First-principles data

In the lab, MgCd3 (P63/mmc) shows a volume of 21.22 Å³/atom (diffraction).
Q: What does PBE give for D019 Mg0.25Cd0.75?
A: The cell volume per atom is 21.8 Å³ per atom.

Q: What does MACE-MPA-0+D3(BJ) (machine-learned potential) give for tetragonal HfZrTi2O8 (I-4m2)?
A: The cell volume per atom is 12.4 Å³ per atom.